DFT results

trigonal GaAl2N3 (gallium aluminum nitride) (P3m1, no. 156), ordered, space group P3m1, 33% unlike pairs | PBE+D3(BJ) | computed min. direct gap: 3.269 eV [expt.: GaAl2N3 (alloy, P63mc): band gap = 4.87 eV (film, optical transmittance and reflectance)]
Tl3BiSe3 (R3m) | SevenNet-l3i5 (machine-learned potential) | compression modulus: 11 GPa
ZrSe2 (Pbcn) | GGA-PBE | mean atomic volume: 26.0 Å³ per atom
cubic PbSrSn2O6 (lead strontium tin oxide) (Fm-3m, no. 225) | GGA-PBE | CBM effective mass: 0.21 m₀
monoclinic RuNiGeSi (Pm, no. 6) | SevenNet-0 (machine-learned potential) | minimum optical phonon frequency ω_min at the Γ point (imaginary modes negative): 84.94 cm⁻¹
tetragonal NaLaTi2O6 (sodium lanthanum titanium oxide) (I-42m, no. 121), uniaxial strain ε = -0.75% along [001] | GGA-PBE | energy relative to the unstrained structure: 0.535 meV/atom | stress along the uniaxial loading direction (positive for tension): -1.969 GPa
cubic PbTiO3 (Pm-3m) | vdW-DF | modulus of rigidity (Hill average): 89.39 GPa | Young's modulus E in the Hill approximation: 227.2 GPa | elastic modulus C11: 263.9 GPa | elastic modulus C12: 115.8 GPa | elastic modulus C44: 101.4 GPa [expt.: C11 = 234 GPa (cubic paraelectric, 783 K), C44 = 62 GPa (cubic paraelectric, 783 K); PbTiO3 (P4mm): Young's modulus = 81 GPa (298 K)]
monoclinic Y4Sc2InBN8 (Pm, no. 6) | GGA-PBE | ⟨dNN⟩ (B site, 6-fold coordination): 2.473 Å
orthorhombic Pb2ZrTiO6 (lead zirconium titanium oxide) (Pmm2, no. 25) | MACE-MPA-0 (machine-learned potential) (remark: doubtful: it relaxed to a cell whose proportions differ from the given one's by over 8%) | compression modulus: 64 GPa [expt.: PbZr0.5Ti0.5O3 (alloy): bulk modulus = 76 GPa (ceramic, sample possibly porous)]
trigonal MgSiN2 (P3m1, no. 156) | HSEsol | computed min. direct gap: 2.687 eV [expt.: MgSiN2 (Pna21): smallest direct gap = 6.35 eV (film, optical transmittance)]
cubic CdZnIn4O8 (cadmium zinc indium oxide) (F-43m, no. 216), uniaxial strain ε = +0.75% along [001] | GGA-PBE | CBM effective mass: 0.16 m₀
ZnPtF6 (R-3), +0.5% uniaxial strain along [11-20] | WC (remark: doubtful) | hole effective mass (harmonic mean over directions): 3.256 m₀